Computed values

Calculations on Cu<sub>2</sub>CN<sub>2</sub> (I4/mmm, no. 139) ((100) in-plane biaxial strain of -0.75%) with MACE-MPA-0 (machine-learned potential) yield an E<sub>strain</sub> of -16.74 meV/atom and an average in-plane stress (tensile positive) of 0.397 GPa.
With DFT-LDA, we obtain for ideal beta-cristobalite germanium dioxide (constrained to the TiO<sub>2</sub> lattice) a lowest optical phonon frequency at Γ (imaginary shown as negative) of 85.47 cm^-1 and a double refraction (n<sub>e</sub> − n<sub>o</sub>) of 0.000. Measurements on unstrained GeO2 (hexagonal, P3121) find a size of the birefringence of 0.04.
Calculations on FePtNi4 (P3m1) (+1% biaxial strain in the (0001) plane) with DFT (PBEsol) yield a DOS near E<sub>F</sub> (about ±0.2 eV) of 1.443 states/eV per atom, a spin polarization P close to the Fermi level of -73.92 %, a largest local spin magnetic moment μ<sub>spin</sub> of 2.541 μB, an E<sub>strain</sub> of 3.174 meV/atom and an average in-plane stress (tensile positive) of 4.059 GPa.
Calculations on ScYN<sub>2</sub> (P4/mmm, no. 123) with WC (remark: doubtful) yield a Hill shear modulus of 138.5 GPa, an E<sub>VRH</sub> of 331.2 GPa, a C<sub>11</sub> of 364.2 GPa, a C<sub>12</sub> of 84.50 GPa, a C<sub>13</sub> of 88.87 GPa and a C<sub>33</sub> of 379.2 GPa.
With DFT (PBEsol), we obtain for Cu<sub>3</sub>WTi<sub>2</sub> (P3m1, no. 156) (under 15 GPa pressure) a V/N of 12.9 Å3/atom.
With DFT (PBE), we obtain for wurtzite AlN (P63mc) a Hill shear modulus of 121.4 GPa, an E<sub>VRH</sub> of 301.5 GPa, a C<sub>11</sub> of 375.5 GPa, a C<sub>12</sub> of 128.1 GPa and a C<sub>13</sub> of 97.89 GPa. When AlN (P63mc) is measured, the shear modulus is 130.8 GPa, the Young's modulus is 320 GPa (ceramic, 170 W/m/K grade substrate), the C11 is 410.5 GPa (single crystal, ultrasonic pulse-echo), the C12 is 140 GPa and the C13 is 99 GPa.
Calculations on Pt<sub>3</sub>Co<sub>3</sub>Fe<sub>2</sub> (P4mm, no. 99) (under uniaxial strain of +1% in the [100] direction) with PW91 yield a net magnetic moment μ of 1.44 Bohr magnetons per atom.
Calculations on fluorite-type MgF2 (Fm-3m) with r2SCAN meta-GGA yield a V/N of 9.9 Å3/atom. When MgF2 (P42/mnm) is measured, the volume is 10.73 Å³/atom (diffraction).
With PBE+D3(BJ), we obtain for Sn4GeS5Se5 (P3m1) (remark: doubtful: the gap is so narrow that the bands may be crossed or inverted) a theoretical smallest direct gap of 0.270 eV.
With Vashishta (force field), we obtain for indium phosphide ((001) in-plane biaxial strain of -2%) an E<sub>strain</sub> of 6.230 meV/atom and an average in-plane stress (tensile positive) of -2.002 GPa.
With GFN1-xTB (tight binding), we obtain for 2H-silicon carbide (P6<sub>3</sub>mc, no. 186) ((0001) in-plane biaxial strain of +0.5%) a theoretical smallest direct gap of 4.244 eV. Experimentally, unstrained SiC (cubic, F-43m) has a smallest direct gap of 6.0 eV (300 K).
Calculations on NaLaHf2O6 (I-42m) (-1% biaxial strain in the (110) plane) with DFT (PBE) yield a harmonic average of the effective mass of holes over crystal directions of 1.214 m0, an E<sub>strain</sub> of 3.330 meV/atom and an average in-plane stress (tensile positive) of -3.781 GPa.
With DFT (PBE), we obtain for Ti<sub>2</sub>Si<sub>3</sub>C<sub>5</sub> (R3m, no. 160) ((0001) in-plane biaxial strain of +1.5%) a lattice parameter along the a axis of 3.222 Å, a unit-cell parameter c of 39.38 Å, a crystallographic density D<sub>x</sub> of 3.378 g/cm3, an avg. NN distance r<sub>NN</sub> of 1.942 Å, a smallest first-neighbour distance of carbon of 1.897 Å and a maximum distance from C to its first-shell neighbors of 2.087 Å.
With DFT (PBEsol), we obtain for 4H-Ag (P63/mmc) (started as P63/mmc) a ρ<sub>0λ</sub> within the basal plane of 8.398 10⁻¹⁶ Ω m² and a (ρλ)_c of 8.757 10⁻¹⁶ Ω m².
Calculations on BVO<sub>4</sub> (Cmmm, no. 65) with rev-vdW-DF2 yield an enthalpy of formation of -1.92 eV/atom.
Calculations on Pb2SiSe4 (P21/c) (+2% uniaxial strain along [001]) with GFN1-xTB (tight binding) yield a V/N of 25.4 Å3/atom. In experiments on unstrained Pb2SiSe4 (P21/c), the volume is 27.97 Å³/atom (diffraction).